Relaxed structures from a DFT study of As on O's site in PbZrO3 (Pbam)

They can include metastable forms and reference structures, such as a clean host or a free molecule. Learned potentials proposed many of the starting structures, and made any amorphous part.

A periodic cell (AsO95Pb32Zr32, charge +1), relaxed in r2SCAN:
160
Lattice="0 11.8259 -8.2202 0 -11.8259 -8.2202 -11.8314 0 -8.2202" pbc="T T T"
As -10.529 1.295 -22.538
O -10.578 -1.715 -20.577
O -10.153 4.092 -20.519
Pb -10.323 1.577 -19.865
O -5.874 0.061 -18.891
O -11.723 -5.788 -18.662
O -11.826 0.014 -18.701
O -11.808 5.96 -18.662
O -8.77 -0.125 -18.589
Zr -10.426 -7.38 -18.497
Zr -10.291 -1.501 -18.484
Zr -7.388 1.471 -18.459
Zr -10.388 4.496 -18.468
O -9.13 -3.174 -18.291
O -6.138 -2.801 -18.223
O -11.762 2.945 -18.173
O -5.807 2.888 -18.175
O -8.719 3.065 -18.117
Pb -7.582 -7.374 -16.503
O -1.191 1.108 -16.459
Pb -10.068 7.349 -16.537
O -10.656 10.601 -16.461
O -10.026 -7.082 -16.434
O -7.71 -4.805 -16.442
Pb -10.082 -4.422 -16.408
Pb -7.149 -1.513 -16.416
O -10.654 -1.224 -16.444
O -4.731 -1.157 -16.443
O -7.088 1.083 -16.424
Pb -10.686 1.539 -16.36
Pb -4.697 1.534 -16.431
Pb -7.634 4.335 -16.409
O -10.077 4.84 -16.417
O -7.69 7.091 -16.436
O -9.029 -3.063 -14.652
O -5.784 2.88 -14.689
O -2.859 3.024 -14.71
O -8.739 3.05 -14.662
O -11.754 -8.941 -14.57
O -3.201 -3.142 -14.612
O -6.087 -2.826 -14.61
O -11.678 2.849 -14.596
O -9.103 8.625 -14.614
O -8.384 -8.387 -14.535
O -0.309 -2.653 -14.541
Zr -7.576 -10.338 -14.378
Zr -10.34 -7.373 -14.371
Zr -4.5 -7.387 -14.395
Zr -7.342 -4.422 -14.376
Zr -10.292 -1.482 -14.398
Zr -4.362 -1.459 -14.393
Zr -7.452 1.462 -14.382
Zr -1.615 1.532 -14.403
Zr -10.418 4.476 -14.373
Zr -4.5 4.459 -14.385
Zr -7.333 7.35 -14.37
Zr -10.272 10.166 -14.421
O -5.983 -5.97 -14.251
O -2.78 -0.139 -14.317
O -11.781 -5.911 -14.223
O -8.883 0.003 -14.237
O -11.803 5.989 -14.207
O -5.853 5.968 -14.226
O -8.729 11.541 -14.204
O -2.948 -5.905 -14.02
O -8.941 -5.814 -13.971
O -5.852 0.036 -14.03
O -8.833 5.873 -13.984
O -2.902 5.857 -13.994
Pb -4.744 -10.409 -12.485
Pb -7.628 -7.401 -12.464
Pb -10.729 1.475 -12.457
Pb -1.799 -7.395 -12.387
O -10.527 -1.813 -12.356
O -1.445 1.714 -12.354
Pb -7.154 10.392 -12.38
O -7.413 -9.99 -12.317
O -4.284 -7.719 -12.328
Pb -10.063 -4.492 -12.318
Pb -4.121 -4.413 -12.344
O -7.515 -4.075 -12.328
O -1.663 -4.025 -12.327
O -4.565 -1.821 -12.327
Pb -7.066 -1.504 -12.306
Pb -4.758 1.455 -12.286
O -7.221 1.819 -12.345
O -10.215 4.11 -12.335
O -4.279 4.055 -12.342
Pb -7.722 4.429 -12.298
Pb -1.779 4.462 -12.295
Pb -4.123 7.402 -12.334
O -7.527 7.751 -12.329
O -4.602 9.986 -12.339
Pb -1.189 -1.589 -12.193
Pb -10.054 7.294 -12.25
O -8.842 5.89 -10.681
O -2.916 5.863 -10.657
O -2.876 -5.976 -10.638
O -8.902 -5.858 -10.583
O -5.893 0.03 -10.64
O -11.804 0.053 -10.627
O -5.835 -5.84 -10.394
O -8.816 -0.083 -10.439
O -2.959 -0.042 -10.364
O -5.886 5.945 -10.44
Zr -1.605 -10.368 -10.294
Zr -4.5 -7.384 -10.284
Zr -7.319 -4.458 -10.282
Zr -1.439 -4.47 -10.266
Zr -10.298 -1.539 -10.325
Zr -4.4 -1.486 -10.258
Zr -1.568 1.45 -10.307
Zr -7.445 1.462 -10.305
Zr -4.502 4.435 -10.289
Zr -7.328 7.394 -10.292
Zr -1.444 7.386 -10.277
Zr -4.422 10.353 -10.293
O -0.011 -8.825 -10.105
O -9.058 -3.104 -10.068
O -3.186 -3.132 -10.05
O -6.152 -2.769 -10.068
O -0.269 -2.759 -10.124
O -5.758 2.821 -10.053
O -8.731 3.07 -10.119
O -3.2 8.69 -10.068
O -0.236 9.045 -10.14
O -2.877 -8.797 -9.968
O -2.825 3.061 -10.007
Pb -10.511 1.339 -8.833
Pb -1.751 -7.455 -8.292
Pb -1.75 4.337 -8.264
Pb -1.283 10.367 -8.297
O -4.127 -6.991 -8.219
O -1.771 -4.757 -8.22
Pb -4.199 -4.425 -8.224
Pb -7.183 -1.522 -8.224
Pb -1.214 -1.495 -8.239
O -4.785 -1.136 -8.211
O -7.204 1.197 -8.203
O -1.249 1.157 -8.203
Pb -4.746 1.5 -8.194
O -4.18 4.769 -8.226
O -1.758 7.114 -8.222
Pb -4.202 7.448 -8.223
O -3.178 -3.115 -6.382
O -6.171 -2.781 -6.387
O -0.209 -2.814 -6.367
O -2.785 3.104 -6.412
O -5.703 2.763 -6.323
Zr -1.409 -4.472 -6.166
Zr -4.431 -1.512 -6.166
Zr -1.603 1.444 -6.175
Zr -1.442 7.407 -6.178
O -3.062 0.035 -6
O -0.004 0.032 -5.854
O -5.968 0.044 -5.778
O -1.645 -4.074 -4.119
Pb -1.172 -1.549 -4.123
O -1.383 1.812 -4.121
O -2.932 -0.074 -2.204

A periodic cell (AsO95Pb32Zr32, charge +3), relaxed in r2SCAN:
160
Lattice="0 11.8259 -8.2202 0 -11.8259 -8.2202 -11.8314 0 -8.2202" pbc="T T T"
O -8.939 0.054 -22.479
O -10.464 -1.599 -20.563
Pb -9.82 1.817 -20.58
O -10.277 4.187 -20.538
O -5.893 -0.009 -18.853
O -8.845 -0.017 -18.599
Zr -10.41 -7.421 -18.486
Zr -10.271 -1.532 -18.452
Zr -7.401 1.452 -18.454
Zr -10.432 4.445 -18.474
O -6.123 -2.814 -18.263
O -8.706 3.065 -18.259
O -11.65 -9.03 -18.226
O -9.045 -3.098 -18.233
O -11.679 2.832 -18.222
O -5.718 2.812 -18.207
Pb -10.552 -10.306 -16.452
Pb -7.17 -1.526 -16.471
O -10.673 -1.089 -16.454
Pb -10.089 7.324 -16.512
Pb -7.663 -7.438 -16.4
O -10.051 -7.089 -16.42
O -7.691 -4.819 -16.44
Pb -10.104 -4.433 -16.418
O -4.755 -1.153 -16.445
O -7.081 1.121 -16.422
O -1.131 1.054 -16.38
Pb -10.584 1.528 -16.436
Pb -4.7 1.536 -16.418
Pb -7.644 4.369 -16.448
O -10.038 4.789 -16.43
O -7.695 7.012 -16.428
O -10.709 10.762 -16.375
O -2.835 3.081 -14.67
O -9.008 8.736 -14.666
O -11.634 -9.108 -14.563
O -9.069 -3.104 -14.639
O -6.109 -2.829 -14.644
O -0.207 -2.732 -14.558
O -11.651 2.809 -14.637
O -5.742 2.835 -14.638
O -8.68 3.108 -14.623
O -8.717 -8.78 -14.521
O -3.118 -3.056 -14.52
Zr -10.451 -7.381 -14.386
Zr -4.482 -7.401 -14.393
Zr -7.355 -4.435 -14.394
Zr -10.301 -1.469 -14.379
Zr -4.456 -1.448 -14.42
Zr -7.457 1.469 -14.369
Zr -1.638 1.597 -14.441
Zr -10.403 4.414 -14.373
Zr -4.519 4.46 -14.363
Zr -7.319 7.358 -14.365
Zr -10.204 10.219 -14.426
O -2.891 -0.068 -14.264
O -11.812 5.91 -14.261
O -5.92 -5.92 -14.162
O -8.884 0.004 -14.243
O -5.917 5.912 -14.202
O -8.881 -5.936 -14.026
O -2.958 -5.901 -14.025
O -5.916 0.018 -14.004
O -8.898 5.932 -13.96
O -2.937 5.88 -13.958
As -0.001 0.018 -12.533
Pb -1.995 -1.822 -12.375
O -1.355 1.569 -12.35
Pb -4.736 -10.367 -12.318
O -7.155 -10.017 -12.321
O -4.288 -7.734 -12.326
Pb -1.795 -7.392 -12.322
Pb -7.629 -7.24 -12.346
Pb -4.206 -4.591 -12.343
Pb -10.045 -4.445 -12.324
O -1.563 -4.197 -12.318
O -7.553 -4.103 -12.327
O -10.487 -1.828 -12.315
O -4.662 -1.817 -12.321
Pb -7.098 -1.47 -12.316
Pb -10.669 1.433 -12.327
Pb -4.773 1.475 -12.277
O -7.251 1.834 -12.32
O -10.222 4.08 -12.318
O -4.297 4.063 -12.324
Pb -7.707 4.418 -12.316
Pb -1.793 4.575 -12.289
Pb -10.036 7.252 -12.29
Pb -4.131 7.401 -12.318
O -7.549 7.751 -12.323
O -4.583 9.982 -12.32
Pb -7.062 10.336 -12.282
O -0.013 -0.017 -10.721
O -8.907 5.927 -10.666
O -2.93 5.885 -10.669
O -8.887 -5.902 -10.62
O -2.953 -5.934 -10.62
O -5.942 -0.001 -10.636
O -5.919 -5.916 -10.484
O -0.011 -5.953 -10.366
O -8.904 0.014 -10.38
O -2.995 0.01 -10.381
O -5.918 5.908 -10.423
O -0.004 5.933 -10.371
Zr -1.525 -10.364 -10.261
Zr -4.49 -7.391 -10.26
Zr -1.405 -4.455 -10.255
Zr -7.351 -4.443 -10.261
Zr -10.313 -1.472 -10.258
Zr -7.466 1.463 -10.269
Zr -4.508 4.445 -10.28
Zr -7.329 7.369 -10.277
Zr -1.428 7.411 -10.265
Zr -4.37 10.352 -10.27
Zr -4.432 -1.462 -10.235
Zr -1.566 1.52 -10.224
O -2.769 -8.741 -10.016
O -9.071 -3.097 -10.015
O -3.131 -3.078 -10.046
O -0.151 -2.854 -9.993
O -6.124 -2.818 -9.999
O -5.715 2.802 -10.039
O -8.67 3.115 -10.022
O -2.792 3.083 -10.017
O -3.171 8.693 -10.025
O -0.189 9.018 -10.005
Pb -1.749 -7.328 -8.299
Pb -4.667 1.516 -8.251
O -4.142 -7.013 -8.209
O -1.804 -4.798 -8.209
Pb -4.194 -4.381 -8.229
Pb -7.138 -1.545 -8.199
Pb -1.244 -1.54 -8.216
O -4.756 -1.14 -8.202
O -7.082 1.136 -8.224
O -1.163 1.079 -8.235
Pb -1.734 4.425 -8.196
O -4.143 4.808 -8.221
O -1.789 7.074 -8.201
Pb -4.176 7.428 -8.179
Pb -1.283 10.297 -8.228
O -3.159 -3.123 -6.398
O -6.099 -2.84 -6.408
O -0.182 -2.823 -6.416
O -5.725 2.819 -6.43
O -2.766 3.093 -6.416
Zr -1.434 -4.425 -6.153
Zr -7.379 1.438 -6.198
Zr -1.532 1.46 -6.158
Zr -1.388 7.369 -6.166
Zr -4.376 -1.478 -6.15
O -0.029 -5.925 -6.037
O -2.946 -0.018 -6.025
O -5.915 -0.027 -5.786
O -0.001 -0.006 -5.763
O -1.615 -4.093 -4.098
Pb -1.164 -1.443 -4.107
O -1.347 1.818 -4.096
O -0.002 -0.005 -2.434
O -2.929 -0.028 -2.161

A periodic cell (AsO95Pb32Zr32, atomic moments summing to 0.7 μB), relaxed in r2SCAN:
160
Lattice="0 11.8259 -8.2202 0 -11.8259 -8.2202 -11.8314 0 -8.2202" pbc="T T T"
As -11.393 0.502 -22.159
O -10.371 -1.973 -20.559
O -10.237 4.057 -20.546
Pb -10.304 1.602 -19.962
O -5.871 0.036 -18.839
O -11.796 -5.872 -18.632
O -8.923 0.003 -18.622
Zr -10.441 -7.401 -18.475
Zr -10.316 -1.547 -18.501
Zr -7.402 1.431 -18.459
Zr -10.42 4.494 -18.472
O -11.652 2.785 -18.368
O -11.772 -8.92 -18.271
O -6.124 -2.824 -18.278
O -8.754 3.013 -18.264
O -9.057 -3.111 -18.224
O -5.819 2.872 -18.19
Pb -10.628 -10.442 -16.551
O -7.63 6.995 -16.455
Pb -10.118 7.32 -16.531
Pb -7.724 -7.522 -16.367
O -10.092 -7.04 -16.419
O -7.697 -4.774 -16.423
Pb -10.124 -4.461 -16.425
Pb -7.157 -1.542 -16.423
O -10.669 -1.173 -16.437
O -4.758 -1.205 -16.429
O -7.14 1.073 -16.427
O -1.26 1.159 -16.406
Pb -4.728 1.548 -16.42
Pb -7.664 4.302 -16.398
O -10.094 4.766 -16.438
O -10.586 10.608 -16.41
Pb -10.637 1.477 -16.289
O -3.085 3.077 -14.962
O -8.879 -8.919 -14.683
O -8.83 2.945 -14.722
O -5.895 2.94 -14.698
O -9.165 -3.191 -14.554
O -3.165 -3.122 -14.577
O -6.17 -2.783 -14.577
O -0.183 -2.782 -14.594
O -11.743 2.878 -14.627
O -9.115 8.425 -14.648
Zr -7.475 -10.428 -14.364
Zr -10.493 -7.429 -14.37
Zr -4.53 -7.405 -14.361
Zr -7.342 -4.477 -14.381
Zr -10.312 -1.476 -14.386
Zr -4.389 -1.468 -14.383
Zr -7.46 1.444 -14.351
Zr -1.807 1.676 -14.372
Zr -10.399 4.411 -14.353
Zr -4.532 4.465 -14.377
Zr -7.32 7.321 -14.394
Zr -10.1 10.125 -14.401
O -8.83 -0.088 -14.264
O -11.724 5.985 -14.254
O -8.472 11.4 -14.347
O -5.85 -5.85 -14.177
O -11.627 -5.67 -14.219
O -2.968 -0.008 -14.246
O -5.779 6.045 -14.153
O -11.748 0.088 -14.053
O -8.807 -6.008 -14.001
O -2.896 -5.983 -14.032
O -5.889 0.039 -14.015
O -8.733 5.739 -14.012
O -2.84 5.814 -14.032
Pb -10.064 -4.45 -12.465
Pb -4.136 -4.441 -12.351
Pb -7.076 -1.525 -12.358
Pb -1.135 -1.4 -12.42
Pb -7.08 10.233 -12.359
Pb -4.721 -10.432 -12.304
O -7.327 -10.074 -12.331
O -4.285 -7.756 -12.326
Pb -1.837 -7.372 -12.283
Pb -7.696 -7.336 -12.291
O -7.567 -4.089 -12.341
O -1.594 -4.138 -12.336
O -10.538 -1.812 -12.325
O -4.619 -1.838 -12.338
Pb -10.724 1.435 -12.268
O -7.32 1.816 -12.316
O -1.83 1.957 -12.331
O -10.199 4.07 -12.309
O -4.263 4.06 -12.334
Pb -1.749 4.473 -12.26
Pb -10.056 7.289 -12.311
Pb -4.14 7.391 -12.347
O -7.566 7.734 -12.325
O -4.582 9.981 -12.319
Pb -4.716 1.415 -12.213
Pb -7.691 4.436 -12.237
O -0.031 0.003 -10.677
O -8.87 -5.969 -10.643
O -5.942 -5.919 -10.573
O -2.943 -5.941 -10.643
O -5.933 -0.016 -10.63
O -8.858 5.879 -10.635
O -2.961 5.908 -10.623
O -11.792 0.05 -10.523
O -8.884 -0.031 -10.382
O -3.018 0.019 -10.441
O -5.913 5.906 -10.434
O -0.016 5.921 -10.39
Zr -4.526 -7.361 -10.253
Zr -7.341 -4.446 -10.287
Zr -1.427 -4.427 -10.291
Zr -10.303 -1.52 -10.284
Zr -4.395 -1.504 -10.282
Zr -7.474 1.439 -10.28
Zr -1.587 1.467 -10.295
Zr -4.493 4.437 -10.27
Zr -7.346 7.361 -10.254
Zr -1.451 7.39 -10.261
Zr -4.391 10.333 -10.255
Zr -1.591 -10.367 -10.237
O -3.142 -3.107 -10.086
O -6.083 -2.858 -10.103
O -2.889 -8.791 -9.996
O -9.052 -3.118 -10.032
O -0.182 -2.818 -10.037
O -5.734 2.8 -10.033
O -8.716 3.072 -9.996
O -3.156 8.716 -10.024
O -0.204 9.014 -10.007
O -2.795 3.096 -9.916
Pb -1.725 -7.401 -8.25
O -4.297 -6.886 -8.242
O -1.77 -4.694 -8.213
Pb -4.197 -4.394 -8.23
Pb -7.158 -1.483 -8.232
Pb -1.242 -1.508 -8.228
O -4.73 -1.206 -8.219
O -7.116 1.093 -8.217
O -1.228 1.133 -8.222
Pb -4.736 1.522 -8.179
O -4.178 4.806 -8.201
O -1.783 7.083 -8.204
Pb -4.17 7.41 -8.196
Pb -1.194 10.301 -8.207
Pb -1.793 4.366 -8.149
O -0.346 -8.469 -6.435
O -5.87 2.883 -6.431
O -2.885 2.998 -6.436
O -3.219 -3.177 -6.33
O -6.203 -2.749 -6.321
O -0.306 -2.701 -6.336
Zr -1.429 -4.45 -6.16
Zr -4.394 -1.49 -6.163
Zr -1.563 1.452 -6.149
Zr -1.399 7.37 -6.149
O -2.85 -0.138 -5.991
O -5.753 0.114 -5.81
Pb -1.207 -1.518 -4.168
O -1.623 -4.057 -4.097
O -1.359 1.779 -4.091
O -2.961 -0.043 -2.209

A periodic cell (AsO95Pb32Zr32, charge +2, atomic moments summing to 0.7 μB), relaxed in r2SCAN:
160
Lattice="0 11.8259 -8.2202 0 -11.8259 -8.2202 -11.8314 0 -8.2202" pbc="T T T"
As -10.491 1.26 -22.551
O -10.591 -1.713 -20.573
O -10.155 4.084 -20.528
Pb -10.424 1.552 -19.831
O -5.897 0.018 -18.874
O -11.76 -5.834 -18.653
O -11.821 0.015 -18.667
O -8.868 -0.04 -18.621
Zr -10.417 -7.378 -18.49
Zr -10.305 -1.524 -18.483
Zr -7.389 1.443 -18.462
Zr -10.397 4.5 -18.484
O -11.785 -8.888 -18.307
O -9.11 -3.161 -18.288
O -6.122 -2.832 -18.201
O -11.699 2.868 -18.244
O -5.802 2.863 -18.191
O -8.761 3.007 -18.211
Pb -7.6 -7.408 -16.49
Pb -10.076 7.324 -16.527
O -10.04 -7.058 -16.426
O -7.72 -4.798 -16.433
Pb -10.081 -4.416 -16.407
Pb -7.138 -1.541 -16.407
O -10.65 -1.258 -16.434
O -4.743 -1.153 -16.43
O -7.091 1.093 -16.424
O -1.23 1.116 -16.425
Pb -4.71 1.508 -16.423
Pb -7.661 4.314 -16.434
O -10.07 4.795 -16.421
O -7.701 7.039 -16.428
O -10.667 10.552 -16.428
Pb -10.695 1.49 -16.327
O -5.756 2.837 -14.652
O -2.814 3.047 -14.658
O -3.203 -3.151 -14.611
O -9.048 -3.088 -14.615
O -6.113 -2.821 -14.598
O -11.672 2.827 -14.562
O -8.718 3.055 -14.639
O -9.119 8.568 -14.594
O -11.66 -9.031 -14.541
O -8.413 -8.428 -14.54
O -0.323 -2.671 -14.516
Zr -7.563 -10.363 -14.378
Zr -4.503 -7.401 -14.381
Zr -10.344 -7.339 -14.368
Zr -7.342 -4.445 -14.372
Zr -10.292 -1.489 -14.384
Zr -4.359 -1.478 -14.389
Zr -7.453 1.446 -14.375
Zr -1.619 1.519 -14.391
Zr -4.497 4.439 -14.376
Zr -10.422 4.455 -14.366
Zr -7.33 7.329 -14.373
Zr -10.275 10.126 -14.412
O -5.968 -5.967 -14.255
O -2.82 -0.118 -14.284
O -11.812 -5.932 -14.217
O -8.882 -0.011 -14.246
O -5.886 5.913 -14.221
O -11.79 5.981 -14.209
O -8.708 11.492 -14.239
O -11.826 0.028 -14.107
O -2.942 -5.923 -14.001
O -8.944 -5.824 -13.975
O -5.869 0.012 -14.014
O -8.837 5.852 -13.966
O -2.928 5.865 -13.972
Pb -4.774 -10.406 -12.456
Pb -10.734 1.483 -12.464
Pb -7.651 -7.449 -12.433
Pb -1.817 -7.419 -12.355
Pb -7.143 10.349 -12.396
O -7.347 -10.003 -12.326
O -4.295 -7.731 -12.321
Pb -10.038 -4.468 -12.317
Pb -4.13 -4.45 -12.332
O -7.521 -4.094 -12.321
O -1.672 -4.036 -12.317
O -10.536 -1.794 -12.33
O -4.588 -1.846 -12.325
Pb -7.054 -1.532 -12.34
Pb -4.765 1.437 -12.309
O -1.386 1.669 -12.346
O -7.237 1.806 -12.33
O -4.292 4.04 -12.329
O -10.21 4.086 -12.325
Pb -7.71 4.42 -12.336
Pb -1.795 4.441 -12.274
Pb -10.04 7.277 -12.27
Pb -4.147 7.365 -12.319
O -7.53 7.726 -12.326
O -4.606 9.969 -12.329
Pb -1.202 -1.622 -12.209
O -8.843 5.867 -10.668
O -2.933 5.871 -10.666
O -2.898 -5.97 -10.637
O -8.902 -5.884 -10.58
O -5.913 0 -10.638
O -11.757 0.089 -10.517
O -5.849 -5.868 -10.388
O -2.972 -0.061 -10.365
O -5.88 5.936 -10.427
O -0.008 5.929 -10.437
Zr -1.611 -10.39 -10.274
Zr -4.508 -7.399 -10.276
Zr -7.319 -4.473 -10.272
Zr -1.445 -4.479 -10.261
Zr -10.308 -1.555 -10.294
Zr -4.417 -1.508 -10.253
O -8.878 -0.034 -10.332
Zr -7.428 1.448 -10.295
Zr -1.596 1.425 -10.296
Zr -4.507 4.422 -10.282
Zr -7.328 7.377 -10.286
Zr -1.455 7.379 -10.268
Zr -4.421 10.332 -10.283
O -9.057 -3.119 -10.062
O -0.27 -2.769 -10.124
O -0.243 9.041 -10.129
O -2.841 -8.778 -9.998
O -3.182 -3.137 -10.026
O -6.138 -2.81 -10.045
O -5.765 2.814 -10.026
O -8.775 3.004 -10.035
O -2.793 3.079 -10.037
O -3.2 8.679 -10.04
Pb -10.506 1.352 -8.88
Pb -1.751 -7.449 -8.292
Pb -1.278 10.357 -8.291
O -4.115 -7.031 -8.212
O -1.774 -4.787 -8.215
Pb -4.2 -4.426 -8.228
Pb -7.193 -1.512 -8.216
Pb -1.22 -1.509 -8.219
O -4.793 -1.152 -8.204
O -7.164 1.159 -8.188
O -1.254 1.178 -8.197
Pb -4.746 1.48 -8.174
Pb -1.766 4.336 -8.232
O -4.15 4.75 -8.217
O -1.763 7.078 -8.213
Pb -4.208 7.426 -8.22
O -3.18 -3.125 -6.399
O -6.183 -2.797 -6.37
O -2.783 3.091 -6.384
O -0.237 -2.809 -6.324
O -5.705 2.754 -6.329
Zr -1.434 -4.486 -6.161
Zr -4.429 -1.524 -6.162
Zr -1.608 1.429 -6.155
Zr -1.447 7.386 -6.171
O -3.035 -0.009 -6.01
O -5.951 0.022 -5.772
Pb -1.178 -1.6 -4.165
O -1.662 -4.059 -4.111
O -1.363 1.766 -4.103
O -2.932 -0.092 -2.177

A periodic cell (AsO95Pb32Zr32, charge +5), relaxed in r2SCAN:
160
Lattice="0 11.8259 -8.2202 0 -11.8259 -8.2202 -11.8314 0 -8.2202" pbc="T T T"
O -8.993 0.07 -22.52
Pb -9.799 1.848 -20.77
O -10.518 -1.475 -20.538
O -10.182 4.067 -20.532
O -5.898 0.031 -18.93
O -11.806 5.945 -18.626
Zr -10.421 -7.411 -18.495
O -8.82 -0.067 -18.509
Zr -10.426 4.431 -18.469
Zr -10.248 -1.549 -18.394
Zr -7.43 1.454 -18.439
O -6.13 -2.782 -18.258
O -11.66 -9.015 -18.239
O -9.02 -3.098 -18.183
O -5.761 2.829 -18.245
O -11.727 2.868 -18.163
O -8.78 3.003 -18.199
Pb -7.208 -1.508 -16.476
O -4.752 -1.086 -16.466
Pb -7.658 4.386 -16.459
Pb -10.086 7.313 -16.517
Pb -10.539 -10.27 -16.425
Pb -7.672 -7.378 -16.394
O -10.075 -7.121 -16.417
O -7.682 -4.844 -16.429
Pb -10.105 -4.42 -16.406
O -10.65 -1.081 -16.426
O -7.062 1.081 -16.403
O -1.151 1.08 -16.387
Pb -10.581 1.56 -16.443
Pb -4.704 1.562 -16.447
O -10.053 4.808 -16.427
O -7.698 7.033 -16.436
O -10.684 10.745 -16.387
O -9.05 -3.096 -14.645
O -6.044 -2.857 -14.624
O -11.671 2.837 -14.633
O -5.746 2.831 -14.648
O -8.698 3.092 -14.635
O -2.826 3.1 -14.635
O -9.006 8.727 -14.635
O -11.613 -9.154 -14.528
O -8.805 -8.878 -14.5
O -3.028 -2.947 -14.504
O -0.22 -2.673 -14.526
Zr -4.492 -1.434 -14.457
Zr -1.637 1.608 -14.45
Zr -10.197 10.217 -14.451
Zr -10.442 -7.359 -14.391
Zr -4.487 -7.409 -14.385
Zr -7.349 -4.416 -14.385
Zr -10.307 -1.469 -14.369
Zr -7.444 1.485 -14.366
Zr -10.406 4.424 -14.368
Zr -4.525 4.459 -14.364
Zr -7.31 7.367 -14.363
O -2.839 -0.071 -14.299
O -5.917 5.913 -14.236
O -11.783 5.96 -14.212
O -5.92 -5.915 -14.148
O -8.837 -0.03 -14.144
O -8.867 -5.981 -14.049
O -2.969 -5.844 -14.049
O -8.887 5.929 -13.964
O -2.949 5.898 -13.964
O -5.905 -0.004 -13.928
Pb -2.035 -1.847 -12.546
As 0.001 -0.001 -12.41
Pb -4.553 -10.481 -12.272
O -7.539 -10.046 -12.316
O -4.254 -7.689 -12.329
Pb -1.791 -7.431 -12.275
Pb -7.585 -7.186 -12.344
Pb -4.249 -4.64 -12.34
Pb -10.045 -4.395 -12.271
O -7.582 -4.137 -12.329
O -1.654 -4.067 -12.311
O -10.472 -1.856 -12.312
O -4.295 -1.78 -12.316
Pb -7.28 -1.347 -12.269
Pb -10.652 1.436 -12.324
Pb -4.756 1.448 -12.265
O -1.318 1.477 -12.318
O -7.23 1.852 -12.323
O -10.216 4.094 -12.322
O -4.31 4.098 -12.316
Pb -7.702 4.434 -12.307
Pb -1.805 4.601 -12.313
Pb -10.03 7.224 -12.31
Pb -4.133 7.391 -12.306
O -7.524 7.728 -12.316
O -4.604 9.973 -12.323
Pb -7.079 10.378 -12.263
O -5.935 -0.03 -10.71
O 0 0.002 -10.666
O -8.861 -5.941 -10.612
O -2.971 -5.888 -10.611
O -8.905 5.933 -10.649
O -2.928 5.891 -10.648
O -5.915 -5.911 -10.504
O -8.84 -0.042 -10.496
O -0.025 -5.941 -10.404
O -5.918 5.913 -10.373
Zr -4.496 -7.392 -10.265
Zr -7.339 -4.434 -10.264
O -3.012 0.063 -10.288
Zr -7.454 1.487 -10.272
Zr -4.51 4.445 -10.274
Zr -7.325 7.38 -10.274
Zr -1.414 7.41 -10.275
Zr -4.381 10.338 -10.272
Zr -1.51 -10.358 -10.25
Zr -1.409 -4.432 -10.248
Zr -10.325 -1.469 -10.249
Zr -4.406 -1.454 -10.218
Zr -1.587 1.549 -10.177
O -2.76 -8.716 -10.061
O -9.079 -3.115 -10.063
O -3.059 -3.006 -9.98
O -6.078 -2.825 -10.028
O -5.708 2.784 -10.037
O -8.678 3.107 -10.04
O -2.818 3.095 -9.962
O -3.16 8.716 -10.039
O -0.179 9.018 -10.021
O -0.113 -2.863 -9.945
Pb -1.749 -7.315 -8.298
Pb -4.627 1.509 -8.256
O -4.137 -7.032 -8.216
O -1.781 -4.808 -8.206
Pb -4.177 -4.387 -8.238
Pb -7.131 -1.561 -8.226
Pb -1.254 -1.558 -8.221
O -4.773 -1.081 -8.184
O -7.083 1.086 -8.245
O -1.184 1.081 -8.206
Pb -1.73 4.42 -8.187
O -4.154 4.843 -8.209
O -1.759 7.121 -8.196
Pb -4.163 7.379 -8.171
Pb -1.298 10.27 -8.203
O -3.134 -3.089 -6.415
O -6.086 -2.832 -6.428
O -0.161 -2.839 -6.413
O -5.787 2.854 -6.403
O -2.781 3.098 -6.423
Zr -7.341 1.434 -6.237
Zr -1.393 7.36 -6.17
Zr -1.429 -4.423 -6.148
Zr -4.391 -1.486 -6.146
Zr -1.527 1.469 -6.15
O -0.054 -5.962 -5.992
O -2.999 0.032 -5.923
O -5.93 0.003 -5.708
O -0.002 -0.001 -5.742
O -1.619 -4.094 -4.102
Pb -1.184 -1.437 -4.102
O -1.362 1.856 -4.092
O -0.001 0.001 -2.447
O -2.994 0.039 -2.278
